lutetia (space group Pnma) by r²SCAN → bulk modulus 162 GPa [measured: Lu2O3 (Ia-3): bulk modulus = 144 GPa (powder, equation of state)]
GaMn$_{7}$N$_{2}$ (space group P4/mmm) by r²SCAN → bulk modulus 121 GPa
titanium orthosilicate (space group F$\bar{4}$3m) by r²SCAN+rVV10 → bulk modulus 122 GPa
LaS$_{6}$Sb$_{3}$ (space group P2$_{1}$/m) by r²SCAN → bulk modulus 24 GPa
Pb$_{3}$SiZr$_{5}$ (space group P6$_{3}$/mcm) by r²SCAN → bulk modulus 109 GPa
MgSn(AsO4)2 (space group C2/m) by r²SCAN → bulk modulus 78 GPa
GeHfPd (space group Pnma) by r²SCAN → bulk modulus 169 GPa
Sn$_{7}$Zr$_{10}$ (space group P$\bar{3}$1m) by r²SCAN+rVV10 → bulk modulus 114 GPa
AlAu$_{2}$Zn (space group P4mm) by r²SCAN → bulk modulus 115 GPa
RhW (space group Pmma) by r²SCAN → bulk modulus 313 GPa
C$_{2}$Pr$_{2}$W (space group P4$_{2}$/mnm) by r²SCAN → bulk modulus 133 GPa
Ba2MgP2 (space group Cmc21) by r²SCAN+rVV10 → bulk modulus 42 GPa